DFT results

With r2SCAN, we obtain for a neutral S vacancy (next to 4 Cd and 2 Sn) in Cd7SnS2Se6 (P1) (32-atom cell, from the pure elements) a formation energy of 2.4 eV.
With PBE0, we obtain for Al2Sc2GaN5 (C2/m) a computed band gap of 3.2 eV.
Calculations on a (010) slab of Fe5Si (Cmmm) (17.7 Å slab) with HSEsol yield a density of states within about 0.2 eV of the Fermi level of 0.352 states/eV per atom, a spin polarisation near the Fermi level of -36.58 % and a largest spin moment on one atom of 3.098 μB.
Calculations on Al6CoRh2Ru3 (Immm) with r2SCAN yield a volume of 13 Å³ per atom.
With r2SCAN+rVV10, we obtain for Al substituting for S in GaS (R-3m) (1 in 26) a substitution energy of 4.5 eV.
Calculations on RuFe2Sc3Si3 (Amm2) with OFR2 (remark: doubtful: it includes the strain energy of another functional's geometry) yield an energy of mixing from ScRuSi and ScFeSi in the P-62m structure of 0.202 meV/atom.
With rMS-RPBEl, we obtain for Au (C2/m) a density of states within about 0.4 eV of the Fermi level of 0.290 states/eV per atom.
With r2SCAN, we obtain for Ni7Zr2 (C2/m) a formation energy of -0.4 eV per atom. Experiment gives it a formation enthalpy of -366 kJ/mol (by direct synthesis calorimetry).
With r2SCAN, we obtain for Ca_Fe (site 1 of 2) in Fe3O4 (Amm2) (1 in every 18 substituted) a lattice constant a of 9.815 Å, a lattice constant b of 2.836 Å, a lattice constant c of 9.824 Å, a mean distance from the doped site to its 6 nearest neighbours of 2.280 Å and a change in volume per atom of 1.643 %.
With HSE06, we obtain for CaIrAl6 (P4/mmm) (remark: doubtful: it includes the strain energy of another functional's geometry) a formation energy of -0.5 eV per atom.
Calculations on a (111) slab of antifluorite SnCa2 (8.6 Å slab) with r2SCAN yield an electron affinity of 2.0 eV.
With PET-MAD-S 1.6 (machine-learned potential), we obtain for a (11-20) slab of Zn3MgSe3Te (R3m) (4.1 Å slab) a surface energy of 0.3 J/m².
Calculations on a (100) slab of Au4Ti (I4/m) (9.7 Å slab) with r2SCAN+SOC (remark: doubtful: it includes the strain energy of another functional's geometry) yield a surface energy of 1.7 J/m².
Calculations on Ta_Ga in hexagonal GaInO3 (1 in every 6 substituted) with r2SCAN (remark: doubtful: the k-mesh, or the interpolation on it, may be too coarse) yield a mean distance from the doped site to its 5 nearest neighbours of 1.950 Å.
Calculations on In2LaMg6 (P4/mmm) with r2SCAN-L yield a density of states within about 0.4 eV of the Fermi level of 0.396 states/eV per atom.
With PET-OMat-S (machine-learned potential), we obtain for a neutral In interstitial in In8P6AsSb (Pm) (32-atom cell, from the pure elements) a formation energy of 2.4 eV.
Calculations on CaMgPt2Al2 (P-3m1) with PBEsol yield a lowest optical phonon at the zone centre (negative if imaginary) of 71.15 cm⁻¹.
Calculations on Ni_Al[0] in AlGaNiRu (Pmmm) (32 atoms per supercell, pure elements as reference) with PBEsol yield a formation energy of 1.5 eV.
With LDA, we obtain for AlIn2Sb3 (Pmmn) (remark: doubtful: it includes the strain energy of another functional's geometry) a formation energy of 0.0 eV per atom.
Calculations on the (11-20) surface of Na4AgCl5 (R-3m) (5.9 Å film) with PBEsol yield an electron affinity of 2.4 eV.
Calculations on a (11-20) slab of Zn3HgS4 (P3m1) (3.9 Å slab) with HSE06 yield a computed smallest direct gap of 3.394 eV.
With HSE06, we obtain for a (101) slab of Ga2Ir3Fe (P4/mmm) (8.5 Å slab) a work function of 4.2 eV.
With PBEsol, we obtain for Ta_Sb[0] in NbTa2Sb (P4_2/mmc) (32-atom simulation cell) a density of states within about 0.4 eV of the Fermi level of 0.670 states/eV per atom.
Calculations on an atomically thin sheet of Hf5SSe8Te (Cm) (2 ML) with rVV10 yield an electron affinity of 5.1 eV.
Calculations on HgAl5Nb6Hf3 (Amm2) (middle impurity pair) with r2SCAN yield a density of states within about 0.4 eV of the Fermi level of 0.667 states/eV per atom and an interaction energy of the pair (negative for attraction) of -0.191 eV.
With HSE06, we obtain for MgCa2Li4Si2N6 (C2/m) a computed widest gap near the Fermi level of 4.590 eV and a computed gap between filled and empty levels of 4.590 eV.
Calculations on a (100) slab of Cd2Cu2Ba2S5 (C2/m) (19.9 Å slab) with MACE-MPA-0 (machine-learned potential) yield a surface energy of 0.5 J/m².
With MACE-MPA-0 (machine-learned potential), we obtain for Ga2FeY8 (C2/m) (remark: without LO-TO splitting) a highest zone-center phonon frequency of 158 cm⁻¹.
Calculations on a (10-10) slab of AlIn2N3 (P-3m1) (5.4 Å slab) with HSE06 yield a computed band gap of 0.0 eV.
Calculations on Cl_P (next to 4 Hf and 2 Sc) in Hf5Sc3P8 (R-3m) (Cl doping level: 6.25%) with HSE06 yield a density of states within about 0.4 eV of the Fermi level of 0.285 states/eV per atom.
With HISS+SOC, we obtain for the (010) surface of BaSrMgAs2 (Cmc21) (17.3 Å film) (remark: doubtful: it includes the strain energy of another functional's geometry) a surface energy of 0.7 J/m².
With optPBE-vdW, we obtain for Vac_Pt[0] (site 1 of 4) in InZn2Pt9 (P4/mmm) (24-atom simulation cell) a density of states within about 0.4 eV of the Fermi level of 0.793 states/eV per atom.